Crystal  Symmetry  System  experiment  Functional  Remark  Result
LaTeO3F  P-1  +1% uniaxial strain along [100]  -  GGA-PBEsol  without LO-TO splitting  maximum zone-center phonon frequency (no LO-TO splitting) 761 cm^-1
HfAgGa2  P4/mmm  -  -  MACE-MPA-0 (machine-learned potential)  -  lowest Γ-point phonon frequency excluding acoustic modes (imaginary reported as negative) 84.75 cm^-1
PtPdNi2Si2  P4mm  under uniaxial strain of +0.8% in the [001] direction  -  LDA  -  volume 12.3 A^3/atom
Zr4SeS3  I4mm  -  -  PET-OMAD-S (machine-learned potential)  -  isotropic aggregate VS 2.762 km s⁻¹; θD from the mean sound velocity 351.6 K
Nb2Mo3  C2/m  -  -  r²SCAN  -  lowest Γ-point phonon frequency excluding acoustic modes (imaginary reported as negative) 148.7 cm^-1
RbKSb2S4  C2  -  -  WC  -  computed bandgap energy 1.65 eV
zircon (ZrSiO4)  -  -  volume = 10.86 Å³/atom (diffraction)  vdW-DF-C09  -  volume 11.0 A^3/atom
RuRhPt4Al6  I4/mmm  -  -  GGA-PBEsol  without LO-TO splitting  maximum zone-center phonon frequency (no LO-TO splitting) 372 cm^-1
RbICl2  P63/mmc  -  -  GAM  -  elastic modulus C44 -1.06 GPa
Mg6ZnCd3  Cm  -  -  HSEsol  -  volume 21.5 A^3/atom
ScInAuAl  Pmmm  -  -  r²SCAN  -  density of states within about 0.2 eV of the Fermi energy 0.398 states/eV per atom
Na2Al2OSe3  C2  -  -  MACE-MPA-0+D3(BJ) (machine-learned potential)  -  formation enthalpy -1.45 eV per atom
TaNbWMo  I4/mmm  (001) biaxial strain, ε = -1.5%  -  r²SCAN  -  density of states within about 0.2 eV of the Fermi energy 0.595 states/eV per atom; elastic strain energy 9.913 meV atom⁻¹; average in-plane normal stress (+ tensile, − compressive) -6.375 GPa
ScPt2Zn3  P6/mmm  (0001) biaxial strain, ε = +0.5%  -  r²SCAN  -  volume 16.2 A^3/atom
Pt4Cu  I4/mmm  -  -  r²SCAN+SOC  -  volume 14.6 A^3/atom
Ba3MoO6  C2/m  +1.5% biaxial strain in the (001) plane  -  HISS+SOC  -  volume 16.8 A^3/atom